Calculated properties

Crystal & Space group & Case & Functional & Result & measured \\
\hline
hexagonal Ga$_2$AlN$_3$ (gallium aluminum nitride) & P6$_3$mc & - & PET-OMAD-S+D3(BJ) (machine-learned potential) & formation energy -0.97 eV/atom & - \\
trigonal HfSi$_3$C$_4$ & P3m1 & - & PET-OMAD-S (machine-learned potential) & volume 11.6 Å³/atom & - \\
tetragonal CuMnVF$_6$ (copper manganese vanadium fluoride) & P4$_2$nm & - & PBEsol & net magnetic moment 0.78 μB/atom & - \\
LuTaPtZn & P4mm & - & PET-MAD-S 1.6 (machine-learned potential) & formation energy -0.47 eV/atom & - \\
Sn$_2$GeSe$_6$ & - & nanosheet, +6% equibiaxial in-plane strain & PBEsol & mean distance to the nearest neighbour 2.665 Å; height between the outermost atoms 2.972 Å; shortest distance from Sn to its first shell of neighbours 2.770 Å; longest distance from Sn to its first shell of neighbours 2.770 Å & - \\
rhombohedral Sc$_2$Te$_3$ (scandium telluride) & R$\bar{3}$m & - & LDA & volume 27.4 Å³/atom & Sc2Te3 (Fddd): volume 29.41 Å³/atom (298 K, diffraction) \\
monoclinic CaGa$_4$O$_7$ (calcium gallium oxide) & C2/c & - & HSE06@PBE & computed band gap 4.18 eV & - \\
tetragonal Tl$_2$SbBi & P4/mmm & +2% strain applied along the [001] axis & LDA & volume 28.8 Å³/atom & - \\
Mg3STe2 & P-3m1 & - & PBEsol & formation energy -0.98 eV/atom & - \\
galena (PbS) & Fm-3m & +1.6% uniaxial strain along [001] & GW (G₀W₀@PBEsol) & computed band gap 0.79 eV & unstrained PbS (Fm-3m): band gap 0.41 eV (bulk) \\
Zr4PtZn & C2/m & +2% biaxial strain in the (001) plane, other dimensions held & PW91 & density of states within about 0.2 eV of the Fermi level 0.751 states/eV per atom; energy relative to the unstrained cell 14.01 meV/atom; mean in-plane stress, positive in tension 5.178 GPa & - \\
theta-Al$_2$O$_3$ & - & under biaxial strain of -3% in the (001) plane, other dimensions fixed & HSE06@PBE & computed smallest direct gap 7.396 eV & unstrained Al2O3 (α (sapphire), R-3c): band gap 8.8 eV \\